Calculated properties

According to DFT-PBE, L12 Ni3Cu (remark: doubtful) has a density of states within about 0.2 eV of the Fermi energy of 1.116 states/eV per atom and a DOS spin polarization near EF of -56.99 %.
At the DFT (LDA) level, ordered Sn0.5Ge0.5SSe (Pm, monoclinic) (+2.4% [001] uniaxial strain, lateral dimensions fixed) (remark: doubtful: the gap is so narrow that the bands may be crossed or inverted) shows a calculated min. direct gap of 0.452 eV.
At the DFT-HSE06 level, K6NI3 (Fm-3m, cubic) shows a calculated min. direct gap of 0.649 eV.
According to MACE-MPA-0 (machine-learned potential), NbYC2 (R-3m, rhombohedral) has a frequency of the lowest Γ-point optical mode (negative values denote imaginary frequencies) of 131.4 cm⁻¹.
At the DFT-r2SCAN level, Zr5C2N3 (C2/m, monoclinic) (uniaxial [100] strain of +0.75%) shows a distance from zirconium to the furthest atom in its first coordination sphere of 2.356 angstrom and a mean transverse normal strain of -0.154 %.
According to MACE-MPA-0+D3(BJ) (machine-learned potential), BaCaSb4O12 (P-31m) (-1.6% biaxial strain in the (0001) plane) has an average volume per atom of 14.5 Å³/atom.
In the lab, unstrained TiBaO3 (R3m) shows a volume of 12.85 Å³/atom (diffraction). According to PW91, rhombohedral TiBaO3 (uniaxial [0001] strain of -1.5%) has an average volume per atom of 13.3 Å³/atom.
At the DFT-PBE level, ordered ZnS0.75Se0.25 (P3m1, trigonal) shows an a of 3.899 angstrom, a lattice constant c of 12.77 angstrom, a ρ of 4.312 g/cm^3 and a mean nearest-neighbour distance of 2.371 angstrom.
At the DFT-PBEsol level, MoHfSi2 (Pmm2, orthorhombic) shows a formation energy of -0.41 eV atom⁻¹.
According to DFT-PBEsol, Nb3Hf2N5 (R-3m, rhombohedral) has a formation energy of -1.52 eV atom⁻¹.
As measured, Ti3C2Ge (P63/mmc) has a highest zone-centre phonon of 664 cm⁻¹ (highest Raman-active mode, A1g, Raman spectroscopy). According to DFT-PBEsol, Ti3C2Ge (P63/mmc, hexagonal) (remark: without LO-TO splitting) has a highest optical phonon frequency at Γ of 679 cm⁻¹.
According to PET-OMAD-S (machine-learned potential), Al4YN5 (Immm, orthorhombic) has a B0 of 218 GPa.